Computed values

Task: estimate the PBE+U result for Fe4 Gd1 Ge2 (Pnnm, no. 58).
Answer: maximum atom-resolved spin moment 6.970 μ_B

Task: estimate the DFT-r2SCAN result for VNaO<sub>2</sub> (R-3m, no. 166) (remark: not the ground state).
Answer: maximum atom-resolved spin moment 1.845 μ_B
In experiments on VNaO2 (C2/m), the ordered moment is 0.98 μB (powder, for V).

Q: What does PBEsol+U give for an atomically thin sheet of CrSBr (chromium sulfide bromide) (in-plane uniaxial ε = -2.4%, ⊥ shortest lattice translation)?
A: The maximum atom-resolved spin moment is 3.009 μ_B.

Q: What does PBE+rVV10L+U give for FeBaF<sub>4</sub> (Cmc2<sub>1</sub>, no. 36) (FM spin arrangement)?
A: The maximum atom-resolved spin moment is 3.808 μ_B.
Measurements on FeBaF4 (Cmc21) find an ordered moment of 4.2 μB (for Fe).

Task: estimate the DFT-r2SCAN result for Cr<sub>2</sub>VCa<sub>4</sub>O<sub>10</sub> (Cm, no. 8).
Answer: maximum atom-resolved spin moment 2.370 μ_B

Q: What does DFT-PBEsol give for Ba2LaRuSe6 (R-3) (at 1.5 GPa) (remark: doubtful: differences from other cells or methods may come from unequal k-meshes, smearings or other settings)?
A: The maximum atom-resolved spin moment is 1.188 μ_B.

Task: estimate the DFT-r2SCAN result for FeMn3Te4 (C2/m).
Answer: maximum atom-resolved spin moment 4.256 μ_B

Task: estimate the WC result for AlRuLa<sub>2</sub>O<sub>6</sub> (P4/mmm, no. 123) (remark: doubtful).
Answer: maximum atom-resolved spin moment 0.001 μ_B